Calculated properties

Formula	Symmetry	Case	Method	Remark	Result	experiment
Nb3Au2	#139	Mo at the Nb position (next to 2 Au and 12 Nb), substitution level 1/15	HSE06 hybrid DFT	-	DOS near E_F (about ±0.4 eV) 0.475 states/eV per atom	-
YZrN2	#166	-	r2SCAN meta-GGA	-	DOS near E_F (about ±0.2 eV) 0.233 states/eV per atom; mean carrier speed at the Fermi energy 8.392 10⁵ m/s	-
Fe12Si3Ge	#221	-	MS2	-	E_f -0.24 eV/atom	-
Mg6ZnAl	#12	Ga at the Zn position, substitution level 1/4	optB88-vdW	-	DOS near E_F (about ±0.4 eV) 0.372 states/eV per atom	-
Pd6Ge2As	P-62m	(10-10) surface, 17.8 Å film	DFT (PBEsol)	-	specific surface energy 1.51 J m⁻²	-
La2YNi	#99	(110) facet, 4.9 Å thick film	DFT (PBEsol)	-	E_vac − E_F 2.78 eV	-
Y3PtPd2In3	#157	neutral Y monovacancy, cell size N_atoms = 27	r2SCAN meta-GGA	-	DOS near E_F (about ±0.4 eV) 0.608 states/eV per atom	-
BaLaSi2	Cmcm	(100) surface, 9.1 Å film	DFT (PBEsol)	-	specific surface energy 1.01 J m⁻²	-
CuV2O6	#2	-	WC	-	highest spin moment of any atom 0.524 μB	ordered moment 0.7 μB (triclinic, for Cu, 0 K, powder neutron diffraction with NMR extrapolation)
HfRh4Ga3	P4/mmm	Zn substituting for Ga (site 2 of 3), 1 in 12	optB88-vdW	-	DOS near E_F (about ±0.4 eV) 0.352 states/eV per atom	-
In4GaAs4N	#87	-	DFT-LDA	doubtful: it includes the strain energy of another functional's geometry	E_f 0.00 eV/atom	-
ζ-V4C3	-	(11-20) facet, 5.8 Å thick film	HSE06 hybrid DFT	doubtful: it includes the strain energy of another functional's geometry	specific surface energy 3.48 J m⁻²	-
Ca4Ag2ZnGa	#166	(11-20) facet, 10.3 Å thick film	HSE06 hybrid DFT	-	computed band gap 0.00 eV	-
Ba4Mg2RhCu	P-6m2	neutral Rh-on-Mg antisite (next to 3 Cu), 32-atom cell	r2SCAN meta-GGA	-	mean outward displacement of first-shell atoms from the defect site -0.150 Å; maximum atomic displacement in the host lattice 0.212 Å	-
Fe5WSi4	#123	(110) facet, 3.8 Å thick film	DFT (PBEsol)	-	specific surface energy 2.50 J m⁻²	-
Sr3InO	#51	neutral O monovacancy, cell size N_atoms = 30	HSE06 hybrid DFT	-	DOS near E_F (about ±0.4 eV) 0.495 states/eV per atom	-